Mo₃S₅Se (space group P3m1), tantalum atom occupying a molybdenum lattice site (Ta(Mo)) (site 2 of 3), 1 out of 12 / MACE-MPA-0 (machine-learned potential) (remark: doubtful: it includes the strain energy of another functional's geometry) / ΔE_sub -0.30 eV
CuRu2PtZn (space group C2/c) / r2SCAN / mean atomic volume 13.6 Å³ per atom
RbWCl6 (space group R-3m), (11-20) surface, 14.2 Å film / MS-PBEl (remark: doubtful: it includes the strain energy of another functional's geometry) / surface energy γ -0.02 J/m^2
distrontium divanadate (space group C2/m) / HSE12s / theoretical widest band gap in the vicinity of the Fermi level 5.283 eV / theoretical occupied-unoccupied gap 5.283 eV; vs lab value: Sr2V2O7 (P-1): band gap 2.97 eV (powder, UV-visible absorption edge)
UCuGe (space group P-6m2), (11-20) surface, 6.1 Å film / LDA / magnetic moment 0.87 μB/atom
CaF2 (space group P-62m), neutral Ca vacancy (site 1 of 2), 27-atom cell, F-rich / WC (remark: doubtful: it includes the strain energy of another functional's geometry) / ΔE_f 2.13 eV
CsF₂ (space group I4/mmm), potassium atom occupying a cesium lattice site (K(Cs)), 1 out of 18 / DSH / theoretical widest band gap in the vicinity of the Fermi level 7.553 eV / theoretical occupied-unoccupied gap 7.553 eV
Al₃InNPAs₂ (space group Pmm2) / HSE06 / theoretical electronic band gap 0.98 eV